First-principles data

crystal; symmetry; case; functional; remark; result; experiment
LaAt3; -; nanosheet; r2SCAN; -; "theoretical widest band gap in the vicinity of the Fermi level 2.204 eV; theoretical HOMO-LUMO gap 2.204 eV"; -
Ga5P4Sb; Cm; Pb substituting for Ga (site 3 of 5), 1 in 15; HSE06; -; "theoretical widest band gap in the vicinity of the Fermi level 0.679 eV; theoretical HOMO-LUMO gap 0.000 eV"; -
Ba2SiSe4; P21/m, #11; rubidium-on-barium substitution (Rb(Ba)) (11-fold site), 25% Rb; r²SCAN+D3(BJ); -; "theoretical widest band gap in the vicinity of the Fermi level 2.038 eV; theoretical HOMO-LUMO gap 0.000 eV"; -
CuKO; I4/mmm, #139; -; HSE06; -; "theoretical widest band gap in the vicinity of the Fermi level 2.934 eV; theoretical HOMO-LUMO gap 2.934 eV"; -
stannite Cu2CdGeSe4; I-42m; Sn substituting for Ge, 1 in 8; HSE06; -; "theoretical widest band gap in the vicinity of the Fermi level 0.867 eV; theoretical HOMO-LUMO gap 0.867 eV"; undoped Cu2CdGeSe4 (tetragonal stannite, I-42m): band gap = 1.2 eV (single crystal, 300 K, optical absorption)
Ga3In2P4Sb; P1, #1; -; HSE06; -; "theoretical widest band gap in the vicinity of the Fermi level 0.360 eV; theoretical HOMO-LUMO gap 0.360 eV"; -
AcLi2NaP2; P-3m1, #164; neutral vacant lithium site (Va(Li)), 54-atom cell; PBEsol; -; "theoretical widest band gap in the vicinity of the Fermi level 0.898 eV; theoretical HOMO-LUMO gap 0.000 eV"; -
HfSn3O8; Cm; -; HSE06; -; "theoretical widest band gap in the vicinity of the Fermi level 4.075 eV; theoretical HOMO-LUMO gap 4.075 eV"; -
Hf4S2Se5Te; Pm; Br substituting for Se (site 5 of 5), 1 in 10; MS0; -; "theoretical widest band gap in the vicinity of the Fermi level 0.210 eV; theoretical HOMO-LUMO gap 0.000 eV"; -
Li2S; Pnma, #62; neutral vacant lithium site (Va(Li)) (3-fold site), 48-atom cell; HSE06; -; "theoretical widest band gap in the vicinity of the Fermi level 4.984 eV; theoretical HOMO-LUMO gap 0.000 eV"; -
NbS2F2; P-1; neutral S interstitial, 30-atom cell; HSE06+D3(BJ); -; "theoretical widest band gap in the vicinity of the Fermi level 2.430 eV; theoretical HOMO-LUMO gap 2.430 eV"; -
Ba2CuWO6; I4/mmm; N substituting for O (5-fold site), 1 in 24; PBE0; doubtful; theoretical widest band gap in the vicinity of the Fermi level 2.092 eV; -